Calculated properties

When 4H-SiC (P63mc) (+1.2% shear strain between [11-20] and [1-100]) is calculated with GGA-PBEsol, the lowest optical phonon at the zone centre (negative if imaginary) is 187.6 cm⁻¹, the mean electronic relative permittivity is 7.211 and the long-wavelength refractive index (mean over directions) is 2.685. Experimentally, unstrained SiC (4-layer polytype, P63mc) has an electronic permittivity of 6.78 (along c, fit to measured refractive indices). Experimentally, unstrained SiC (4H, P63mc) has a refractive index of 2.7. We ran WC on PtNiGeSi (P2_1, #4) (+3% biaxial strain in the (100) plane) (remark: doubtful: it includes the strain energy of another functional's geometry) and found that its energy relative to the unstrained cell is 6.028 meV/atom. We ran SevenNet-0 (machine-learned potential) on IrCo3GeSi3 (R3, #146) and found that its shear modulus (Hill average) is 60.46 GPa, its Young's modulus (Hill average) is 163.4 GPa, its elastic constant C11 is 258.5 GPa, its elastic constant C12 is 142.1 GPa, its elastic constant C13 is 140.7 GPa and its elastic constant C33 is 284.8 GPa. When orthorhombic SiS2 is calculated with PBE+D3, the hole mass (harmonic mean over directions) is 1.566 m_e. When Li6CuCrF12 (R-3) is calculated with PBE+U, the net moment is 0.05 μB per atom. We ran r²SCAN on Ni4AuCuSn2 (R-3m, #166) (-3.6% biaxial strain in the (10-10) plane, other dimensions held) and found that its density of states within about 0.2 eV of the Fermi level is 0.458 states/eV per atom. When Ga2AlSb3 (I-4m2, #119) (-2% biaxial strain in the (001) plane) is calculated with GGA-PBEsol (remark: without LO-TO splitting), the top optical phonon is 338 cm⁻¹. When Cu2PN2Br (P-6m2) is calculated with LDA, the volume is 11.3 Å³ per atom. We ran SevenNet-0 (machine-learned potential) on layered LiTiS2 (P-3m1, #164) and found that its volume is 16.0 Å³ per atom. As measured, it has a volume of 16.03 Å³/atom (diffraction). When TaNbO5 (Pm) (+1.6% biaxial strain in the (001) plane) is calculated with GGA-PBEsol (remark: doubtful), the hole mass (harmonic mean over directions) is 2.202 m_e. When VTaGe2Si2 (C2, #5) is calculated with vdW-DF-cx, the energy of formation is -0.29 eV per atom. We ran SevenNet-0 (machine-learned potential) on TiGe2O6 (C222, #21) and found that its lowest optical phonon at the zone centre (negative if imaginary) is -66.82 cm⁻¹. We ran GGA-PBE on KLaZr2O6 (P4/mmm) (remark: doubtful: it includes the strain energy of another functional's geometry) and found that its energy of formation is -3.28 eV per atom. We ran PET-OMat-S (machine-learned potential) on Pd and found that its shear modulus (Hill average) is 36.21 GPa, its Young's modulus (Hill average) is 101.0 GPa, its elastic constant C11 is 178.4 GPa, its elastic constant C12 is 149.6 GPa, its elastic constant C44 is 65.80 GPa and its Poisson's ratio (Hill average) is 0.394. Experiment gives Pd (Fm-3m) a shear modulus of 44 GPa (ultrasonic pulse-echo overlap), a Young's modulus of 112 GPa (fcc, 298 K), a C11 of 234 GPa, a C12 of 177.1 GPa (single crystal, 293 K, ultrasonic), a C44 of 71.7 GPa (single crystal) and a Poisson's ratio of 0.375. When Li2NbSe2 (P-4m2, #115) (+1.6% biaxial strain in the (001) plane) is calculated with BLYP, the volume is 22.4 Å³ per atom. When Zr3CN (R-3, #148) is calculated with SCAN, the density of states within about 0.2 eV of the Fermi level is 0.698 states/eV per atom. When cubic AlN (F-43m, #216) is calculated with LDA, the mean electronic relative permittivity is 4.540, the long-wavelength refractive index (mean over directions) is 2.131 and the birefringence (extraordinary less ordinary index) is 0.000. In the lab, AlN (F-43m) shows an electronic permittivity of 4.2 (zinc blende). In the lab, AlN (P63mc) shows a refractive index of 2.15 (at 413.3 nm). When Cd3Zn3S5Se (Cm, #8) is calculated with GLLB-SC, the hole mass (harmonic mean over directions) is 0.423 m_e. When Cu2TaNbO6 (R3) is calculated with GGA-PBE, the energy of formation is -1.97 eV per atom. When YSc5N6 (Pmmm, #47) (-1% biaxial strain in the (001) plane) is calculated with r²SCAN, the longest distance from N to its first shell of neighbours is 2.364 Å and the strain normal to the (001) plane is 0.475 %. We ran r²SCAN on CsCl-type CsI (at 1.5 GPa) and found that its lattice constant a is 4.469 Å, its density is 4.834 g/cm³, its mean distance to the nearest neighbour is 3.870 Å, its shortest distance from Cs to its first shell of neighbours is 3.870 Å, its longest distance from Cs to its first shell of neighbours is 3.870 Å and its change in volume is -9.126 %. Experimentally, CsI (CsCl type, Pm-3m) at ambient pressure has a = 4.56 Å. Experimentally, CsI (cubic, Pm-3m) at ambient pressure has a density of 4.51 g/cm³ (298 K). When ordered W0.75Mo0.25S1.25Se0.75 (Pm, #6) (at 8 GPa) is calculated with GFN1-xTB (tight binding), the computed smallest direct gap is 1.358 eV. When Rb2MnSe2 (Ibam, #72) is calculated with PBEsol+U, the largest spin moment on one atom is 4.521 μB. When a sheet of Cd2SSe is calculated with LDA (remark: doubtful), the electron affinity is 4.88 eV. When ZrSnS4 (P-3m1, #164) is calculated with HSE, the computed band gap is 1.58 eV. When CoAgNi (P3m1, #156) (-2.25% uniaxial strain along [0001], other dimensions held) is calculated with EAM (force field), the energy relative to the unstrained cell is 5.027 meV/atom and the uniaxial stress, positive in tension is -5.473 GPa. When SnTiO3 (Amm2, #38) is calculated with PBE0, the computed band gap is 2.98 eV. Measurements on SnTiO3 (R-3) find a band gap of 1.82 eV (powder, diffuse reflectance). When Co3NiSi8 (Pm-3m) (-1% uniaxial strain along [110]) is calculated with GGA-PBEsol, the density of states within about 0.4 eV of the Fermi level is 0.291 states/eV per atom, the energy relative to the unstrained cell is 0.835 meV/atom and the uniaxial stress, positive in tension is -2.064 GPa. We ran GGA-PBE on ordered Sn0.5Si0.5O2 (P6_3mc, #186) and found that its mean electron mass is 0.47 electron masses. We ran r²SCAN on Ba2Zn3As2O2 (I4/mmm, #139) (on the lattice of Sr2Zn3As2O2) and found that its computed smallest direct gap is 0.648 eV. We ran GGA-PBEsol on Cs2HgCl4 (P2_1, #4) (-0.8% biaxial strain in the (010) plane) and found that its mean electron mass is 0.63 electron masses. When Hf2Ti2AlN3 (P-3m1, #164) (+1.5% biaxial strain in the (0001) plane) is calculated with GGA-PBE, the density of states within about 0.4 eV of the Fermi level is 0.304 states/eV per atom.